According to r²SCAN+rVV10, Ca4SSb2 [I-42d] has a heat of formation of -1.51 eV per atom. At the LDA against the same mixture relaxed again level, InLa4S3 [Pm-3m] (compare: mixture) shows a LDA decomposition energy (compound minus competing-phase mixture) of 125 meV per atom. At the evGW0 level, AlC2NSi2 [R3m] shows a calculated band gap of 3.85 eV. According to r2SCAN, B4Na2O7 [I41cd] has a minimum principal strain per unit electric field along the polar axis of -9.2 pC/N, a k²_max (thickness-shear mode) of 15.8 %, a maximum effective transverse piezoelectric coefficient e31,f of 0.78 C/m² and a maximum piezoelectric energy-harvesting FOM (e31,f)²/(ε_0ε_r) of 12.0 GPa. According to r2SCAN, Cu2MgSn [Fm-3m] has a calculated band gap of 0.00 eV. At the HSE06 level, CdZn3Se2S2 [P-4m2] shows an average volume per atom of 22.8 Å³/atom. According to HSE06, As4Cl6Cs3F7O [P1] has a calculated band gap of 5.09 eV. At the r²SCAN+rVV10 level, O3Sr4 [R-3m] shows a G of 23 GPa and an E of 60 GPa. According to r2SCAN, BIrO3 [P6322] has a lattice contribution to the thermal conductivity at 300 K, maximized over direction (Boltzmann equation, r2SCAN functional) of 54.39 W m-1 K-1. At the r²SCAN+rVV10 level, AlIrSe3 [R3m] shows a G of 30 GPa and an E of 75 GPa. At the LDA level, AgGaI4 [I-4] shows a heat of formation of -0.36 eV per atom. According to HSE06, sinoite (N2OSi2) (temperature: 300) has a lattice thermal conductivity along the c axis at 300 K (BTE, HSE06) of 98.92 W m-1 K-1. According to r2SCAN, a (023) slab of CdO4Sc2 [Cmcm] has a surface formation energy of 1.20 J m⁻². At the anisotropic Eliashberg theory in r²SCAN level, PmPt2B2C [P4/mmm] shows a r2SCAN superconducting critical temperature from the anisotropic Eliashberg equations of 14.0 K. At the r2SCAN level, a (11-21) slab of BSc2SeSi [P63/mmc] shows a surface formation energy of 1.30 J m⁻². According to r2SCAN, MgHf2N3 [Cmmm] has a heat of formation of -1.77 eV per atom. According to Boltzmann equation in r²SCAN+rVV10, AsPSi2 [P-6m2] (temperature: 300) has a r2SCAN BTE lattice thermal conductivity at 300 K, averaged over x, y and z of 71.38 W m-1 K-1, a minimum over directions of the lattice thermal conductivity κ_l at 300 K from r2SCAN Boltzmann transport of 2.50 W m-1 K-1, a maximum-to-minimum directional phonon thermal conductivity ratio at 300 K from vdW-corrected r²SCAN of 42.4, a mean relative phonon linewidth at 300 K (dispersion-corrected r2SCAN) of 0.3 % and a wave-like tunneling fraction of the lattice thermal conductivity at 300 K from the Boltzmann transport equation with r2SCAN of 0.04 %. According to r²SCAN+rVV10, CsS6Sn4Tl3 [P21] has an average volume per atom of 29.1 Å³/atom. According to r²SCAN+U with independent particles and r²SCAN+U's gap, where absorption reaches 1 per μm, CuO3Sr2 [Immm] (remark: by direct transitions alone, 0.10 eV above the indirect gap) has an optical absorption edge taken at α = 1 μm⁻¹ of 1.83 eV. At the r2SCAN level, CrMoNi2O8 [Amm2] shows a theoretical density of 4.58 g/cm³, a decomposition energy ΔE_d (compound minus competing phases) of 11 meV per atom and an atomization energy per atom of 5.16 eV per atom. According to r2SCAN, P12PrRu4 [Im-3] has an average volume per atom of 15.5 Å³/atom. At the r2SCAN level, N5O2Sc7 [P-1] shows a G of 158 GPa and an E of 378 GPa. According to r2SCAN, Ba4Pt11In [R3m] has a theoretical density of 11.70 g/cm³, a decomposition energy ΔE_d (compound minus competing phases) of 53 meV per atom, an atomization energy per atom of 5.26 eV per atom and a D(E_F) of 0.52 per eV per atom. At the r2SCAN level, the (102) surface of Fe2Ni [I4/mmm] shows a surface formation energy of 2.27 J m⁻². According to r2SCAN, LiAg3In4Te8 [P-4] has a heat of formation of -0.48 eV per atom. At the r²SCAN+rVV10, Reuss's bound at 300 K level, Al3B4W4 [Immm] shows a r2SCAN-calculated K_Reuss at 300 K of 250.2 GPa. At the r²SCANh level, F4NNdO [P21/m] (remark: 4f levels left out) shows a calculated E_g^dir of 4.40 eV. According to r2SCAN, N2OsTc3 [P-6m2] has an average volume per atom of 11.2 Å³/atom. According to r²SCAN+rVV10, O2Se [P63/m] has a total magnetic moment per atom of 0.00 μ_B/atom. In experiments on LiAlSi (F-43m), the volume is 17.38 Å³/atom (diffraction). At the r2SCAN level, LiAlSi [F-43m] shows an average volume per atom of 17.4 Å³/atom. In experiments on CSi (hexagonal, P63mc), the mean surface energy is 3 J/m². At the r2SCAN level, a (310) slab of CSi [Pbca] shows a surface formation energy of 2.63 J m⁻². According to r2SCAN, Ca2MgPd3 [R-3m] (spin-orbit: if heavy) has a line resistivity at 8 nm linewidth and 300 K (square cross-section, r2SCAN with any spin-orbit coupling correction) of 21.2 micro-ohm cm.